Formula & Space group & Case & Functional & Result & lab value \\
\hline
Cu3 Ir1 Mg6 Rh2 & C2/m & - & r2SCAN & lattice constant a 8.756 Å; lattice constant b 6.191 Å; lattice constant c 6.846 Å; density 6.852 g/cm³; mean distance to the nearest neighbour 2.673 Å; β of the conventional cell 106.4 ° & - \\
Mg1 Pb2 S1 Se2 & Imm2 & +0.75% uniaxial strain along [100] & r2SCAN & lattice constant a 4.122 Å; lattice constant b 5.953 Å; lattice constant c 12.56 Å; density 6.771 g/cm³; mean distance to the nearest neighbour 2.841 Å; shortest distance from S to its first shell of neighbours 2.660 Å & - \\
Ba2 O6 Sb1 Tl1 & I4/m & at 8 GPa & HSE06 & lattice constant a 5.799 Å; lattice constant c 8.343 Å; density 8.249 g/cm³; mean distance to the nearest neighbour 2.137 Å; shortest distance from O to its first shell of neighbours 1.962 Å; longest distance from O to its first shell of neighbours 2.180 Å & - \\
ThNBr & P4/nmm & -0.5% biaxial strain in the (001) plane & r2SCAN & lattice constant a 4.051 Å; lattice constant c 8.281 Å; density 7.965 g/cm³; mean distance to the nearest neighbour 2.671 Å; shortest distance from N to its first shell of neighbours 2.337 Å; longest distance from N to its first shell of neighbours 2.337 Å & unstrained ThNBr (PbFCl type, P4/nmm): a = 4.11, c = 7.468 Å \\
Zn3V2O8 & P-1 & at 10 GPa & r2SCAN & lattice constant a 5.200 Å; lattice constant b 4.836 Å; lattice constant c 6.430 Å; density 5.175 g/cm³; mean distance to the nearest neighbour 1.765 Å; shortest distance from V to its first shell of neighbours 1.689 Å & Zn3V2O8 (Cmce) at ambient pressure: density 5000 kg/m³ \\
Al2 C4 Ta1 Ti5 & P$\bar{3}$m1 & - & r2SCAN & lattice constant a 3.086 Å; lattice constant c 18.64 Å; density 5.640 g/cm³; mean distance to the nearest neighbour 2.236 Å & - \\
Ir1 N2 Pt1 Sr2 & Pmmm & - & r2SCAN & lattice constant a 3.755 Å; lattice constant b 3.823 Å; lattice constant c 7.804 Å; density 8.753 g/cm³; mean distance to the nearest neighbour 2.168 Å; mean distance from N to its 2 nearest neighbours 1.894 Å & - \\
Mo2S2SeTe & Cm & -1% biaxial strain in the (100) plane & r²SCAN+D3(BJ) & lattice constant a 13.12 Å; lattice constant b 3.260 Å; lattice constant c 5.634 Å; density 6.436 g/cm³; mean distance to the nearest neighbour 2.471 Å; shortest distance from S to its first shell of neighbours 2.401 Å & - \\
Al5 As1 P4 & I$\bar{4}$ & - & r2SCAN & lattice constant a 8.714 Å; lattice constant c 5.512 Å; density 2.648 g/cm³; mean distance to the nearest neighbour 2.378 Å; shortest distance from As to its first shell of neighbours 2.443 Å; longest distance from As to its first shell of neighbours 2.443 Å & - \\
Ca3 Cl3 S2 Se1 Tl3 & Cm & -1% uniaxial strain along [100] & r²SCAN+rVV10 & lattice constant a 6.989 Å; lattice constant b 12.26 Å; lattice constant c 8.166 Å; density 4.867 g/cm³; mean distance to the nearest neighbour 2.837 Å; shortest distance from Se to its first shell of neighbours 2.905 Å & - \\
Au1 Cl1 Cs2 & Cmcm & - & r2SCAN & lattice constant a 5.009 Å; lattice constant b 27.16 Å; lattice constant c 4.956 Å; density 4.909 g/cm³; mean distance to the nearest neighbour 3.332 Å & - \\
Ga2SeS & R3m & - & r²SCAN+D3(BJ) & lattice constant a 3.669 Å; lattice constant c 47.37 Å; density 4.520 g/cm³; mean distance to the nearest neighbour 2.391 Å; shortest distance from Ga to its first shell of neighbours 2.353 Å; longest distance from Ga to its first shell of neighbours 2.438 Å & - \\
Sr2AsCl & R-3m & +1% biaxial strain in the (0001) plane & r2SCAN & lattice constant a 4.558 Å; lattice constant c 21.09 Å; density 3.749 g/cm³; mean distance to the nearest neighbour 3.117 Å; shortest distance from Sr to its first shell of neighbours 3.066 Å; longest distance from Sr to its first shell of neighbours 3.271 Å & - \\
Ca1 O2 Sr1 & P4/mmm & - & r2SCAN & lattice constant a 3.534 Å; lattice constant c 4.993 Å; density 4.253 g/cm³; mean distance to the nearest neighbour 2.497 Å; mean distance from Ca to its 6 nearest neighbours 2.498 Å & - \\
PbBrI & R-3m & at 3 GPa & HSE06+D3 & lattice constant a 4.368 Å; lattice constant c 37.71 Å; density 6.620 g/cm³; mean distance to the nearest neighbour 3.081 Å; shortest distance from I to its first shell of neighbours 3.165 Å; longest distance from I to its first shell of neighbours 3.165 Å & - \\
Mg1 N2 Sn1 & I$\bar{4}$2d & - & HSE06 & lattice constant a 4.821 Å; lattice constant c 9.539 Å; density 5.124 g/cm³; mean distance to the nearest neighbour 2.072 Å & - \\
Tl2H2I3Br & Fmm2 & -0.5% biaxial strain in the (001) plane & HSE06 & lattice constant a 8.543 Å; lattice constant b 11.24 Å; lattice constant c 11.33 Å; density 5.319 g/cm³; mean distance to the nearest neighbour 2.253 Å; shortest distance from H to its first shell of neighbours 1.522 Å & - \\
Sr2NbO4 & I4/mmm & -1% uniaxial strain along [110] & r2SCAN & lattice constant a 4.001 Å; lattice constant c 12.71 Å; density 5.420 g/cm³; mean distance to the nearest neighbour 2.141 Å; shortest distance from Sr to its first shell of neighbours 2.421 Å; longest distance from Sr to its first shell of neighbours 2.421 Å & - \\
Ge3 Si2 Sn1 & Imm2 & - & r2SCAN & lattice constant a 4.044 Å; lattice constant b 12.14 Å; lattice constant c 5.744 Å; density 4.626 g/cm³; mean distance to the nearest neighbour 2.433 Å & - \\
body-centered cubic Ta & - & -1.2% uniaxial strain along [111] & r2SCAN & lattice constant a 3.304 Å; density 16.67 g/cm³; mean distance to the nearest neighbour 2.830 Å; shortest distance from Ta to its first shell of neighbours 2.830 Å; longest distance from Ta to its first shell of neighbours 2.871 Å; mean transverse strain 0.437 % & unstrained Ta (Im-3m): density 16.69 g/cm³ (298 K); unstrained Ta (body-centered cubic, Im-3m): a = 3.303 Å (293 K) \\
Au1 Co1 K2 O4 & Pm & - & HSE06 & lattice constant a 5.716 Å; lattice constant b 4.436 Å; lattice constant c 11.85 Å; density 4.398 g/cm³; mean distance to the nearest neighbour 2.058 Å & - \\
Mo1 N2 & P$\bar{6}$m2 & at 2.5 GPa & r2SCAN & lattice constant a 2.901 Å; lattice constant c 3.876 Å; density 7.288 g/cm³; mean distance to the nearest neighbour 1.623 Å; shortest distance from N to its first shell of neighbours 1.392 Å; longest distance from N to its first shell of neighbours 1.392 Å & - \\
Al2 O4 Sr1 & Ama2 & - & r2SCAN & lattice constant a 8.490 Å; lattice constant b 8.859 Å; lattice constant c 5.127 Å; density 3.541 g/cm³; mean distance to the nearest neighbour 1.861 Å & - \\
SnSeTe & P-3m1 & +1.5% biaxial strain in the (0001) plane & rVV10 & lattice constant a 4.310 Å; lattice constant c 11.00 Å; density 6.103 g/cm³; mean distance to the nearest neighbour 3.003 Å; shortest distance from Se to its first shell of neighbours 2.943 Å; longest distance from Se to its first shell of neighbours 3.284 Å & - \\
As1 Ba2 & I4/mmm & - & r2SCAN & lattice constant a 5.043 Å; lattice constant c 17.99 Å; density 5.076 g/cm³; mean distance to the nearest neighbour 3.361 Å; mean distance from As to its 9 nearest neighbours 3.547 Å & a = 5.13, c = 17.36 Å (diffraction) \\
MgHgZn2S4 & R3m & - & HSE06 & lattice constant a 3.958 Å; lattice constant c 39.04 Å; density 4.551 g/cm³; mean distance to the nearest neighbour 2.390 Å; shortest distance from Mg to its first shell of neighbours 2.432 Å; longest distance from Mg to its first shell of neighbours 2.451 Å & - \\
Ni2CuAl5 & Pm & - & r2SCAN & lattice constant a 4.399 Å; lattice constant b 2.853 Å; lattice constant c 8.696 Å; density 4.963 g/cm³; mean distance to the nearest neighbour 2.475 Å; β of the conventional cell 104.5 ° & - \\
CdHg4S2Se3 & Imm2 & - & r2SCAN & lattice constant a 4.301 Å; lattice constant b 4.301 Å; lattice constant c 30.23 Å; density 7.219 g/cm³; mean distance to the nearest neighbour 2.618 Å & - \\
Ge1 P1 Ru2 Y1 & I4mm & - & r2SCAN & lattice constant a 4.125 Å; lattice constant c 9.727 Å; density 7.918 g/cm³; mean distance to the nearest neighbour 2.500 Å & - \\
Ca1 N4 Sr1 & C2 & - & r2SCAN & lattice constant a 6.452 Å; lattice constant b 4.029 Å; lattice constant c 6.670 Å; density 3.624 g/cm³; mean distance to the nearest neighbour 1.616 Å; β of the conventional cell 103.8 ° & - \\
Br4 I2 Rb2 Ti1 & C2/m & - & PBEsol & lattice constant a 13.23 Å; lattice constant b 7.501 Å; lattice constant c 7.551 Å; density 4.263 g/cm³; mean distance to the nearest neighbour 2.805 Å; β of the conventional cell 124.5 ° & - \\
Mg2AgAlS4 & I-42m & - & PBEsol & lattice constant a 5.660 Å; lattice constant c 10.78 Å; density 2.997 g/cm³; mean distance to the nearest neighbour 2.338 Å & - \\